When Tl5Te3 in I4/mcm, no. 140 is calculated with DFT (r2SCAN), the volume is 32.9 Å³/atom. Experimentally, it has a volume of 31.44 Å³/atom (diffraction).
When Ca5Os2H12 in Cm is calculated with DFT (r2SCAN), the volume is 12.3 Å³/atom.
When calcium ferrite-type strontium samarium oxide is calculated with hybrid DFT (HSE06), the volume is 15.5 Å³/atom.
We ran DFT (r2SCAN) on BaTh2SeS4 in I4/mcm and found that its volume is 26.7 Å³/atom.